orthorhombic GdPt (Pnma, #62) by vdW-DF3-opt2 => magnetic moment per atom 3.6 μB per atom [experiment: saturation moment per atom 3.35 μB (polycrystal, 4.2 K, spontaneous magnetization)]
diamond-cubic Ge (Fd-3m, #227) by vdW-DF2 => longitudinal acoustic velocity (v_L) 4.39 km s⁻¹, shear wave velocity 2.74 km s⁻¹, Debye temperature 300 K [experiment: longitudinal speed of sound 5400 m/s (low frequency), transverse speed of sound 3.26 km/s, Debye temperature 360 K (3-layer polytype, calorimetric, fitted where Cm = half of 3R)]
monoclinic Eu2W3O12 (C2/c, #15) by revPBE => magnetic moment per atom 0.7 μB per atom
orthorhombic IrSi by vdW-DF3-opt2 => a-axis lattice constant 5.551 Å, b-axis lattice constant 3.283 Å, c lattice constant 6.264 Å [experiment: a = 5.546 Å (powder, on the paper's own axes)]
B2 RuAl by HSE06 => G_iso 116 GPa, Young's modulus (isotropic average) 297 GPa, isotropic Poisson's ratio 0.282, elastic constant C11 359 GPa, elastic constant C12 160 GPa, elastic constant C13 160 GPa [experiment: shear modulus 106 GPa (polycrystal, experimental column of Table 8), Young's modulus 271 GPa (polycrystal, experimental column of Table 8), Poisson's ratio 0.28 (polycrystal, experimental column of Table 8)]
cubic KCoF3 by r²SCAN => E_form -2.6 eV atom⁻¹
tetragonal Tl2CdSnSe4 (I-42m, #121) by r2SCAN+rVV10 => a-axis lattice constant 8.045 Å, c lattice constant 6.885 Å [experiment: a = 8.049, c = 6.857 Å (polycrystal, powder X-ray diffraction)]
cubic BaZrO3 by vdW-DF3-opt2 => G_iso 98.1 GPa, Young's modulus (isotropic average) 244 GPa, isotropic Poisson's ratio 0.245, elastic constant C11 317 GPa, elastic constant C12 80.9 GPa, elastic constant C13 80.9 GPa [experiment: shear modulus 103 GPa (cubic perovskite), Young's modulus 240.5 GPa (polycrystal, 96% dense, 298 K), Poisson's ratio 0.237 (polycrystal, 96% dense, 298 K)]